Compound & Symmetry & System & Functional & Theoretical band gap E_g [eV] & lab value \\
\hline
strontium molybdenum oxide SrMo5O8 & P2_1/c, #14 & - & HSE06 & 0.68 & - \\
W3IrB3 & Cmcm & - & HSE06 & 0.00 & - \\
sellaite (MgF2) & - & - & HSE06 & 9.47 & band gap = 12.4 eV (reflectance) \\
Sc6Si10O29 & C2, #5 & - & an optimally tuned hybrid & 8.24 & - \\
rubidium potassium lead germanide RbK3PbGe3 & P-43n, #218 & - & HSE06 & 1.43 & - \\
Ga5O3(BO3)3 & R-3c & - & HSE06 & 5.58 & - \\
GeSi2N4 & R-3, #148 & - & r2SCAN & 4.30 & - \\
Zr5NCl3 & P-3m1, #164 & - & r2SCAN & 0.00 & - \\
PbGe3O8 & Cmmm, #65 & - & HSE06 & 2.20 & - \\
In4Al3Si3O12Br & P-43n, #218 & - & r2SCAN+rVV10 & 2.94 & - \\
B2P2O7F2 & P-1, #2 & - & r2SCAN & 7.97 & - \\
Zr2TaNb6Pb intermetallic & P4/mmm, #123 & spin-restricted & r2SCAN & 0.00 & - \\
Pb6TeO12 & R3, #146 & - & HSE06 & 2.05 & - \\
cyanospinel K2Zn(CN)4 & - & - & HSE06 & 7.80 & - \\
Cd3Te2S & Cmc2_1, #36 & - & HSE06 & 1.70 & - \\
SiSe & C2/m, #12 & - & r2SCANh & 0.44 & - \\
BiAsO4 & P2_1/m, #11 & - & HSE06 & 4.81 & - \\
rubidium tin oxide Rb2Sn2O3 & I2_13, #199 & - & r2SCAN & 1.74 & - \\
magnesium cadmium telluride MgCdTe2 & P-4m2, #115 & - & HSEsol & 2.29 & - \\
cesium potassium iodide CsKI2 & R-3m, #166 & - & G0W0 with spin-orbit coupling & 6.12 & - \\
yttrium magnesium aluminum carbide YMg4Al7C8 & P3m1, #156 & - & HSE06 & 2.06 & - \\
LaVN2 & I-42d & - & HSE06 & 0.00 & - \\
lithium copper gallium fluoride Li2CuGaF6 & Pnnm, #58 & - & HSE06 & 3.59 & - \\
scandium zirconium niobium nitride Sc3ZrNb2N6 & Cmcm, #63 & - & r2SCAN & 0.00 & - \\
strontium mercury aluminum oxide Sr4HgAl6O14 & P4_2/mnm, #136 & - & r2SCAN & 3.53 & - \\
V2O5 & P4/nmm & - & HSE06 & 2.20 & V2O5 (layered bulk V2O5, Pmmn): optical gap = 2.35 eV (optical measurement from earlier literature) \\
potassium copper oxide K3CuO & Pm-3m, #221 & - & HSE06 & 1.50 & - \\
Pd2P2O7 & C2/c, #15 & - & HSE06 & 2.87 & - \\
TiCu2 intermetallic & P6/mmm, #191 & - & optB86b-vdW & 0.00 & - \\
TiBr2 & P63/mmc & - & HSE06 & 1.59 & - \\
skippenite (Bi2TeSe2) & - & - & r2SCAN+rVV10 & 0.99 & Bi2TeSe2 (alloy, R-3m): band gap = 0.25 eV (ARPES at 10-80 K) \\
BeGa2GeP4 & I-42m, #121 & - & HSE06 & 1.83 & - \\